DFT results

compound, symmetry, experimental value, theory, remark, result
Co3Re, Imm2, -, DFT-PBE, -, ρ_calc 12.92 g cm⁻³; average nearest-neighbour interatomic distance 2.501 Å; cell parameter a 2.589 Å; b lattice parameter 8.167 Å; lattice parameter c 4.412 Å; mean interatomic distance between rhenium and its 12 nearest neighbouring atoms 2.550 Å
Al₂Ga₃In₃P₈, "C2, #5", -, DFT-PBE, -, ρ_calc 3.898 g cm⁻³; average nearest-neighbour interatomic distance 2.416 Å; cell parameter a 8.035 Å; b lattice parameter 11.29 Å; lattice parameter c 8.031 Å; lattice angle β of the conventional cell 90.00 degrees
Al₄As₅In₂P, "Pm, #6", -, DFT-r2SCAN, -, ρ_calc 4.260 g cm⁻³; average nearest-neighbour interatomic distance 2.460 Å; cell parameter a 7.081 Å; b lattice parameter 4.091 Å; lattice parameter c 10.00 Å; lattice angle β of the conventional cell 90.13 degrees
AlCHf₃, "Cmcm, #63", -, DFT-PBEsol, -, ρ_calc 11.24 g cm⁻³; average nearest-neighbour interatomic distance 2.380 Å; cell parameter a 3.326 Å; b lattice parameter 11.38 Å; lattice parameter c 8.964 Å; mean interatomic distance between carbon and its 6 nearest neighbouring atoms 2.261 Å
Al₂As₃In₂Sb, "Amm2, #38", -, DFT (LDA), -, ρ_calc 4.965 g cm⁻³; average nearest-neighbour interatomic distance 2.527 Å; cell parameter a 4.194 Å; b lattice parameter 8.448 Å; lattice parameter c 11.90 Å; mean interatomic distance between aluminum and its 4 nearest neighbouring atoms 2.513 Å
AlB₅O, "C2/m, #12", -, DFT-r2SCAN, -, ρ_calc 2.663 g cm⁻³; average nearest-neighbour interatomic distance 1.646 Å; cell parameter a 8.920 Å; b lattice parameter 5.629 Å; lattice parameter c 5.427 Å; lattice angle β of the conventional cell 117.4 degrees
LiNbO3-type NiO₃Ti, -, "NiO3Ti (R-3): density 5.08 g/cm³; NiO3Ti (R3c): a = 5.021, c = 13.84 Å (film, high-resolution X-ray diffraction)", DFT-PBE, not the ground state, ρ_calc 5.021 g cm⁻³; average nearest-neighbour interatomic distance 1.903 Å; cell parameter a 5.035 Å; lattice parameter c 13.97 Å; mean interatomic distance between nickel and its 6 nearest neighbouring atoms 2.070 Å
CoNiPt₆Si₈, "Cm, #8", -, DFT-r2SCAN, -, ρ_calc 11.04 g cm⁻³; average nearest-neighbour interatomic distance 2.359 Å; cell parameter a 10.91 Å; b lattice parameter 7.045 Å; lattice parameter c 8.028 Å; lattice angle β of the conventional cell 132.5 degrees